Calculated properties

Within PET-OMat-S (machine-learned potential), antiperovskite Ti3TlN is found to have a bulk modulus B of 137 GPa. Measurements on PdSe2 (Pbca) find a volume of 21.20 Å³/atom (diffraction). PdSe2 (Pa-3) (input geometry: Pbca) was studied in rVV10, where its volume per atom equals 21.2 Å3/atom. Within MS2, ordered In0.5Ga1.5TlP3 (P-4m2) is found to have a calculated minimum direct band gap of 0.821 eV. Within PBEsol, wurtzite ZnO (P63mc) (-0.75% biaxial strain in the (0001) plane) is found to have a strain perpendicular to the (0001) plane of 0.756 %. Within MACE-MPA-0 (machine-learned potential), Ni3Cu4 (I4/mmm) (at 4 GPa) is found to have a volume per atom of 11.2 Å3/atom. Within LDA (VWN)+U, CoNiF4 (Cmmm) (under biaxial strain of +2.4% in the (001) plane) is found to have a magnetization M of 0.17 μ_B/atom. ordered ZrGe0.75Sn0.25 (P3m1) (under biaxial strain of -1.2% in the (0001) plane) was studied in PBEsol, where its strain perpendicular to the (0001) plane equals 1.399 %. MnBi (P6_3/mmc) (under biaxial strain of +2.4% in the (0001) plane) was studied in PBEsol (remark: doubtful), where its elastic strain energy equals 9.100 meV/atom. Within PBEsol, BaSrIrO4 (I4mm) (under biaxial strain of +2.4% in the (001) plane) is found to have a volume per atom of 14.8 Å3/atom. In experiments on unstrained SnO2 (rutile, P42/mnm), the highest zone-centre phonon is 782 cm⁻¹ (single crystal, B2g). tetragonal rutile SnO2 (+3% [001] uniaxial strain) was studied in MS2 (remark: without LO-TO splitting), where its maximum zone-center phonon frequency (no LO-TO splitting) equals 754 cm^-1. Within PET-OMat-S (machine-learned potential), Ir2PtNiSi4 (Pm) is found to have a polycrystalline shear modulus in the Voigt-Reuss-Hill approximation of 88.29 GPa, a VRH-averaged elastic modulus E of 229.8 GPa, a VRH Poisson's ratio of 0.301, a longitudinal sound speed in the polycrystalline material of 5.317 km/s, a S-wave velocity of the polycrystalline material of 2.837 km/s and a θ_D from elastic constants of 389.6 K. ordered Zr0.25Ti0.75Si (Pm) (under biaxial strain of +1% in the (001) plane) was studied in LDA, where its volume per atom equals 15.1 Å3/atom. Within LDA, perovskite NaMgF3 (Pnma) is found to have a calculated electronic band gap of 7.03 eV. Sn5Ge7 (P3) was studied in PBE, where its D(E) averaged from about 0.4 eV below to about 0.4 eV above E_F equals 0.121 states/eV per atom. In the lab, CuCl (nantokite, F-43m) shows a density of 4.136 g/cm³ (298 K). CuCl (P4_2/ncm) was studied in PBE+D3(BJ), where its crystal density equals 3.898 g/cm³, its nearest-neighbor distance averaged over all atoms equals 2.161 angstrom, its a-axis lattice constant equals 3.864 angstrom, its cell length c equals 11.29 angstrom and its smallest separation between any copper atom and another atom equals 2.161 angstrom. Within PBE, TmHo2Co2Ge7 (Amm2) is found to have a formation enthalpy of -0.58 eV/atom.